Simulation summary

crystal & space group & case & experiment & functional & remark & volume [Å³ per atom] \\
\hline
ScAlN2 & R-3m & +2.4% biaxial strain in the (10-10) plane & - & DFT-PBE & - & 10.3 \\
Zn$_{2}$Sb & P4/nmm & - & - & DFT-PBEsol & - & 18.6 \\
Cs2NaFeF6 & Fm-3m & - & volume 16.68 Å³/atom (diffraction) & CHGNet 0.3.0 (machine-learned potential) & - & 17.5 \\
SrCaFeNbO6 & F-43m & - & - & DFT-PBE & not the ground state & 12.6 \\
O3-type sodium cobalt oxide & - & uniaxial [1$\bar{1}$00] strain of +1.6% & - & DFT-r2SCAN & - & 9.4 \\
VTaSe$_{4}$ & Cmmm & - & - & DFT-PBE & - & 22.9 \\
rock-salt aluminium nitride & - & at a pressure of 3 GPa & AlN (P63mc) at ambient pressure: volume 10.43 Å³/atom (diffraction) & vdW-DF-C09 & - & 8.4 \\
NaH & Fm-3m & +2% biaxial strain in the (001) plane & unstrained NaH (Fm-3m): volume 14.53 Å³/atom (diffraction) & PET-OMat-S (machine-learned potential) & - & 14.5 \\